When Mg2GeHgO4 in R3m is calculated with PBE, the volume is 14.3 Å³/atom. When Y2ScAlN4 in R3m (+1.5% shear deformation between [1-100] and [11-20]) is calculated with PBEsol, the average nearest-neighbour interatomic distance is 2.255 angstrom, the shortest Al–X distance (X in the first shell) is 2.151 angstrom and the d_max from Al to its first coordination shell is 2.216 angstrom. When Nb2MoRu9 in P4/mmm ((110) plane strained biaxially by -4.5%) is calculated with LDA, the average DOS within approximately ±0.4 eV of the Fermi level is 0.984 states/eV per atom. We ran SevenNet-0 (machine-learned potential) on CoPd6Si in P4/mmm and found that its formation energy is -0.17 eV per atom. When IrCu5 in R-3m is calculated with MACE-MPA-0 (machine-learned potential), the second-order elastic constant C11 is 266.5 GPa, the second-order elastic constant C12 is 123.4 GPa, the second-order elastic constant C13 is 20.20 GPa, the second-order elastic constant C33 is 318.3 GPa and the second-order elastic constant C44 is -32.97 GPa. When MnS in R-3m is calculated with PET-OMat-S (machine-learned potential), the volume is 15.4 Å³/atom. Measurements on MnS (F-43m) find a volume of 21.95 Å³/atom (diffraction). When Ba3Ti2SnO9 in P4/mmm is calculated with PBE, the calculated lowest direct bandgap is 1.962 eV. When Pb2ZrNbO6 in P4/mmm is calculated with PBEsol, the mass density is 8.416 g/cc, the average nearest-neighbour interatomic distance is 2.191 angstrom, the cell parameter a is 5.785 angstrom, the c-axis lattice parameter is 4.094 angstrom and the average distance from the Zr site to its 6 nearest neighbors is 2.079 angstrom. We ran PBE on TiW2TaSi4 in Pmm2 and found that its average DOS within approximately ±0.2 eV of the Fermi level is 0.446 states/eV per atom. We ran r2SCAN on B2 YAu in Pm-3m and found that its average DOS within approximately ±0.2 eV of the Fermi level is 0.525 states/eV per atom and its mean magnitude of the group velocity on the Fermi surface is 6.923 10⁵ m/s. We ran r2SCAN+rVV10 on RuCo2NiSi8 in Pmmm and found that its volume is 13.1 Å³/atom. We ran r2SCAN on hcp Mo and found that its average DOS within approximately ±0.2 eV of the Fermi level is 1.168 states/eV per atom and its mean magnitude of the group velocity on the Fermi surface is 5.466 10⁵ m/s.